DFT results

Crystal; Space group; Case; Theory; Remark; Result; measured
LuScInN₃; I4mm; -; LDA (VWN); -; effective mass of electrons 0.23 mₑ; -
fluorite-type PtAl₂; -; -; EAM (force field); -; volume 16.9 Å^3/atom; volume 17.20 Å³/atom (diffraction)
Ga₂AlP₃; Imm2; -; DFT-PBEsol; -; "calculated density 3.549 g/cm^3; mean nearest-neighbor separation 2.357 Å; cell parameter a 3.856 Å; cell length b 11.56 Å; lattice parameter c 5.445 Å; average P-site bond length (4 nearest neighbors) 2.359 Å"; -
ZrTaC₂; P6̄m2; -; DFT-PBEsol; -; volume 11.7 Å^3/atom; -
marcasite-type RuP₂; -; -; DFT-PBEsol; -; volume 14.3 Å^3/atom; volume 14.42 Å³/atom (diffraction)
C54 TiSi₂; -; +1% biaxial strain parallel to (001); PW91; -; N(E) within ~0.2 eV of EF 0.364 states/eV per atom; -
body-centered cubic Mo; -; -; DFT-r2SCAN; -; "N(E) within ~0.2 eV of EF 0.565 states/eV per atom; average band velocity magnitude at EF 8.282 10⁵ m/s; intraband plasma frequency ωp (isotropic average) 8.673 eV; ⟨ρλ⟩ (orientational average) 6.240 10⁻¹⁶ Ω m²"; "plasma energy 5.78 eV (from infrared Drude fit, optical); Mo (Im-3m): product of resistivity and mean free path 6.2 10⁻¹⁶ Ω m² (film, 295 K, by Fuchs' model, Fuchs-Sondheimer fit of resistivity against thickness)"
hcp Cd; P6₃/mmc; -; PET-OMat-S (machine-learned potential); -; bulk modulus B 41 GPa; bulk modulus 49.03 GPa (298 K)
YB₆; Pm3̄m; under an applied pressure of 2.5 GPa; DFT (LDA); -; N(E) within ~0.2 eV of EF 0.120 states/eV per atom; -
PbFI; P4/nmm; -; DFT-PBEsol; -; "calculated density 7.467 g/cm^3; mean nearest-neighbor separation 2.803 Å; cell parameter a 4.160 Å; lattice parameter c 9.078 Å; average Pb-site bond length (4 nearest neighbors) 2.538 Å"; a = 4.235, c = 8.81 Å (PbFCl type)
antifluorite Mg₂Pb; -; -; DFT-PBEsol; -; bulk modulus B 39 GPa; bulk modulus 38.6 GPa (Voigt average from measured stiffnesses)
alpha-Hf; -; +1% biaxial strain parallel to (0001); DFT-PBEsol; -; volume 21.9 Å^3/atom; unstrained Hf (P63/mmc): volume 22.38 Å³/atom (diffraction)
TaWC; P3m1; -; DFT-PBEsol; -; "N(E) within ~0.2 eV of EF 0.325 states/eV per atom; average band velocity magnitude at EF 6.769 10⁵ m/s; shear modulus (VRH average) 175.8 GPa; Young's modulus (Voigt–Reuss–Hill average) 441.6 GPa; elastic stiffness constant C11 546.5 GPa; elastic stiffness constant C12 146.4 GPa"; -
HfFeSi; Pnma; -; DFT-PBEsol; -; volume 14.1 Å^3/atom; -
α-Sc; -; -; DFT (LDA); doubtful; N(E) within ~0.2 eV of EF 1.884 states/eV per atom; -
TaTiW2; P4/mmm; -; DFT-PBE; -; volume 16.6 Å^3/atom; -
Pt₂Al₃; P3̄m1; -; DFT (LDA); -; volume 15.5 Å^3/atom; -
TlScSe₂; I4/mcm; -; DFT-r2SCAN; -; ΔHf -1.28 eV per atom; -
B2 MgAg; -; under an applied pressure of 15 GPa; PET-MAD-S 1.6 (machine-learned potential); -; volume 15.4 Å^3/atom; MgAg (Pm-3m) at ambient pressure: volume 18.00 Å³/atom (diffraction)
Ca3PCl3; Pm-3m; +3% biaxial strain in the (001) plane, other dimensions held; HSE06@PBE; -; calculated minimum direct band gap 2.965 eV; -
NaNbS₂; P6₃/mmc; -1.5% uniaxial deformation along [0001], cell otherwise fixed; DFT-PBEsol; -; "mean nearest-neighbor separation 2.551 Å; smallest first-neighbour distance of sulfur 2.481 Å; longest S–neighbour distance in the first coordination sphere 2.481 Å"; -
CsAu₃S₂; P3̄m1; -; HSE06@PBE; -; calculated minimum direct band gap 2.895 eV; -
TiWN; I4₁md; -; DFT-PBEsol; -; volume 11.7 Å^3/atom; -
2H-SiC; -; -1.6% biaxial strain parallel to (112̄0); GFN1-xTB (tight binding); -; calculated minimum direct band gap 4.294 eV; unstrained SiC (cubic, F-43m): smallest direct gap 6.0 eV (300 K)